Calculated properties

According to MS-PBEl, NbZr2N in P63/mmc, hexagonal has a V/N of 16.8 Å^3/atom. At the r²SCAN level, KRbBr2 in Fm-3m, cubic shows a V/N of 33.4 Å^3/atom. According to rev-vdW-DF2, Pt3YGe in P4mm, tetragonal has a V/N of 19.0 Å^3/atom. At the vdW-DF-cx level, MoMgSe4 in C2/c, monoclinic shows a V/N of 24.7 Å^3/atom. According to MACE-MPA-0+D3(BJ) (machine-learned potential), PbMg2S3 in P-3m1, trigonal has a V/N of 20.0 Å^3/atom. At the MACE-MPA-0 (machine-learned potential) level, TlSe-type InGaTe2 in I4/mcm (at 1 GPa) shows a V/N of 30.2 Å^3/atom. According to MACE-MPA-0 (machine-learned potential), Nb5Ag in Cmmm (-1.5% uniaxial strain along [100]) has a V/N of 18.0 Å^3/atom. According to PBEsol, AuZrGe2 in P4/mmm, tetragonal has a V/N of 17.4 Å^3/atom. Experimentally, Zr3GeO8 (I-42m) has a volume of 10.91 Å³/atom (diffraction). According to r²SCAN, Zr3GeO8 in Pmmm has a V/N of 12.1 Å^3/atom. At the PET-OMAD-S (machine-learned potential) level, Si2SeS3 in C2, monoclinic shows a V/N of 22.8 Å^3/atom. At the optB88-vdW level, IrRuSrSe6 in P312, trigonal shows a V/N of 24.6 Å^3/atom. Measurements on TiN (Fm-3m) find a volume of 9.49 Å³/atom (diffraction). According to PET-OMat-S (machine-learned potential), TiN in P-6m2, hexagonal has a V/N of 9.9 Å^3/atom.